First-principles data

When γ-WO3 (+3% isotropic strain within the (001) plane) is calculated with DFT (PBE) (remark: doubtful), the reciprocal of the direction-averaged inverse hole effective mass is 1.637 m_e.
We ran DFT (PBE) on Ni1 S2 Se2 Ti2 [No. 8] (uniaxial [100] strain of -3%, laterally clamped) and found that its density of electronic states g(E) within roughly 0.2 eV on either side of the Fermi level is 0.373 states/eV per atom.
When Pt is calculated with GFN1-xTB (tight binding), the average volume per atom is 17 A^3/atom. Measurements on Pt (Fm-3m) find a volume of 15.09 Å³/atom (diffraction).
We ran r2SCAN meta-GGA on Ga3AlO6 [R3] (-0.8% biaxial strain in the (0001) plane) and found that its average electron effective mass is 0.30 m_e.